DFT results

PBEsol gives SrScGa intermetallic [P4/nmm, tetragonal] a cell volume per atom of 28 Å^3/atom. HSE06 gives Ir<sub>2</sub>PbGe (iridium lead germanide) [P-6m2, hexagonal] a cell volume per atom of 18 Å^3/atom. HSE06 predicts that scheelite-type ScVO<sub>4</sub> (+0.75% isotropic strain within the (001) plane) has a cell volume per atom of 10 Å^3/atom. In experiments on unstrained ScVO4 (I41/amd), the volume is 11.72 Å³/atom (diffraction). PET-MAD-S 1.6 (machine-learned potential) gives In6N3PAs2 [P31m] (at 8 GPa) a cell volume per atom of 19 Å^3/atom. r2SCAN gives V<sub>2</sub>CuS<sub>4</sub> (vanadium copper sulfide) [Imm2, orthorhombic] (under 10 GPa pressure) a cell volume per atom of 15 Å^3/atom. PET-OMat-S (machine-learned potential) gives Al2 Bi1 P1 [I-42d, tetragonal] a cell volume per atom of 26 Å^3/atom. EAM (force field) gives L12 Cu3Al [Pm-3m] a cell volume per atom of 12 Å^3/atom. r2SCAN predicts that SrAl<sub>2</sub>S<sub>4</sub> (strontium aluminum sulfide) [I422, tetragonal] has a cell volume per atom of 24 Å^3/atom. PBEsol predicts that Li<sub>2</sub>CdTi<sub>6</sub>C<sub>3</sub> (lithium cadmium titanium carbide) [Cm, monoclinic] has a cell volume per atom of 15 Å^3/atom. PET-MAD-S 1.6 (machine-learned potential) predicts that Cd1 Mg2 S2 Se2 Zn1 [C2, monoclinic] has a cell volume per atom of 24 Å^3/atom. PET-OMat-S (machine-learned potential) predicts that Ti<sub>3</sub>Mo<sub>2</sub>Pt intermetallic [P4/mmm, tetragonal] has a cell volume per atom of 16 Å^3/atom. LDA predicts that Cs3 P1 S3 [R3m, rhombohedral] (-0.75% uniaxial deformation along [1-100]) has a cell volume per atom of 30 Å^3/atom. PBEsol gives Ag2 B1 In1 O4 [I-4, tetragonal] a cell volume per atom of 12 Å^3/atom. r2SCAN+SOC gives SrIrZn<sub>2</sub> intermetallic [R3m, rhombohedral] a cell volume per atom of 22 Å^3/atom. PBEsol gives SrSe2 [I4/mmm] a cell volume per atom of 29 Å^3/atom. PET-OMAD-S (machine-learned potential) gives CsBr (cesium bromide) [R3m, rhombohedral] a cell volume per atom of 46 Å^3/atom.